Simulation summary

| crystal | symmetry | case | functional | remark | result | experiment |
|---|---|---|---|---|---|---|
| MnIrB$_2$P$_2$ | P1 | at 6 GPa | DFT-PBE | doubtful: the cells may differ in a second way, such as a distortion that only some of them made, so their differences needn't come from the stated change | near-Fermi-level density of states (DOS, window half-width ≈ 0.2 eV) 0.161 states/eV per atom | - |
| SbAuNAs | R3m | at 3 GPa | DFT (r2SCAN) | - | Fermi-level density of states 0.259 states/eV per atom; mean magnitude of the group velocity on the Fermi surface 5.259 10⁵ m/s | - |
| Al$_2$AsSb | P3m1 | +1% strain applied along the [1$\bar{1}$00] axis | DFT (LDA) | - | conduction-band effective mass 0.19 m0 | - |
| spinel ZnCr$_2$O$_4$ | - | -2.4% equibiaxial strain in (001) | DFT-PBEsol | not the ground state; without LO-TO splitting | highest phonon wavenumber at q = 0 (without LO–TO splitting) 679 cm^-1 | unstrained ZnCr2O4 (cubic spinel, Fd-3m): highest zone-centre phonon 692 cm⁻¹ (single crystal, Raman scattering) |
| Cs$_2$Se | P6$_3$/mmc | at 0.5 GPa | WC | doubtful | harmonic mean of the directional hole effective masses 0.892 m0 | - |
| GeScSbTe$_4$ | - | freestanding sheet | DFT-PBE | doubtful | E$_{vac}$ − E$_{CBM}$ 3.35 eV | - |
| Sr$_2$CaTi$_3$O$_9$ | P4/mmm | - | LAK | - | conduction-band effective mass 0.62 m0 | - |
| Ba$_2$LaNbS$_6$ | C2/m | +1.6% equibiaxial strain in (001), other strain components zero | DFT-PBE | - | conduction-band effective mass 0.52 m0 | - |